Calculated properties

CoNiSi$_{4}$ (cobalt nickel silicide) in C2/m, -2.4% biaxial strain in the (001) plane, other dimensions held / SevenNet-l3i5 (machine-learned potential) / total energy per atom referenced to zero strain 19.73 meV per atom / mean in-plane normal stress in the tension-positive convention -10.93 GPa
ScBiO$_{3}$ (scandium bismuth oxide) in Cc / HSE06 hybrid DFT / calculated minimum direct energy gap 3.974 eV
CaTi$_{2}$SnO$_{6}$ (calcium titanium tin oxide) in Fm$\bar{3}$m / GGA-PBEsol / lowest optical-branch frequency at the BZ center (negative for an imaginary mode) -178.5 cm-1
stannite Ag$_{2}$ZnSnS$_{4}$, -0.75% biaxial strain in the (110) plane / GGA-PBEsol / perpendicular strain ε$_{⊥}$ along the (110) normal 0.781 %
KLaSi$_{4}$ (potassium lanthanum silicide) in Pmmm, +1% biaxial strain in the (100) plane / MACE-MPA-0 (machine-learned potential) / atomic volume 22.8 A^3/atom
TiS$_{2}$ (titanium sulfide) in P$\bar{3}$m1, +1.5% biaxial strain in the (0001) plane / GFN1-xTB (tight binding) (remark: doubtful: it relaxed to a cell whose proportions differ from the given one's by over 8%) / atomic volume 17.7 A^3/atom; vs experiment: unstrained TiS2 (P-3m1): volume 19.14 Å³/atom (diffraction)
hcp Pd in P6$_{3}$/mmc, started as hcp / GGA-PBE / atomic volume 15.4 A^3/atom; vs experiment: Pd (Fm-3m): volume 14.71 Å³/atom (diffraction)
ordered Ba$_{0.5}$Sr$_{0.5}$F$_{2}$ in P4/mmm / DFT-LDA / m$_{e}$* 0.53 m_e
Ga$_{3}$PAs$_{2}$ in Imm2, -2.25% uniaxial strain along [001] / HSE06@PBE / calculated minimum direct energy gap 1.322 eV
PbBi$_{2}$ZrO$_{6}$ (lead bismuth zirconium oxide) in R3 / PW91 (remark: doubtful) / m$_{e}$* 0.83 m_e
MgPbO2 in P4mm / LDA+U / m$_{e}$* 0.56 m_e
W$_{3}$NbS$_{4}$Te$_{4}$ in Pm / r2SCAN+D3(BJ) / a-axis length 6.132 Å / b lattice parameter 3.301 Å / c 13.36 Å / density ρ 7.880 g/cm³ / average distance from each atom to its closest neighbor 2.536 Å / conventional-cell β 90.20 degrees